Computed values

Formula; Symmetry; System; Theory; Result; experimental value
CsLiWO4; C2221; -; r²SCAN; heat of formation -2.4 eV per atom; -
Al₂TeSe₂; I4₁md; -; HSE; calculated band gap 3.3 eV; -
YOF; R-3m; -; HSE; calculated minimum direct band gap 6.76 eV; band gap = 7.2 eV (powder)
NaBaH₃; Imma; -; r²SCAN; volume 16 Å3/atom; -
ThCu2Sn2; I4/mmm; (103) surface; r2SCAN+rVV10; surface energy σ 0.8 J/m^2; -
NbS; P4/nmm; -; r²SCAN; net magnetization 0.0 μB/atom; -
GdOCl; Pmmn; -; r2SCAN+rVV10; "site magnetic moment (max.) 6.84 μB; magnetisation μ_0M 0.00 T; energy change from FM to the most stable non-FM ordering -5 meV per magnetic atom"; -
beryllium zeolitic imidazolate framework with the CN group in the 2-position and hydrogen in the 4,5-positions; -; -; the DFT code (rVV10); "bulk modulus under hydrostatic strain 12.2 GPa; index of refraction (n) 1.442; static permittivity 2.57"; -
CdBr₂; R-3m; -; r2SCAN+D4, averaged at 300 K; average hole effective mass 2.76 m_e; -
Tl₃TaTe₄ (1 1 0); I-43m; -; HSE06, with the vacuum from r2SCAN+rVV10; "IP (HSE06) 5.19 eV; HSE06 electron affinity 3.24 eV"; -
CdInBr₃; Pnma; -; HSE; volume 32 Å3/atom; -
Si: silicon with 1 C and 1 Si added, in charge state +2, structure 9797e8; -; -; PBEsol; energy relative to the starting structure -0.34 eV; -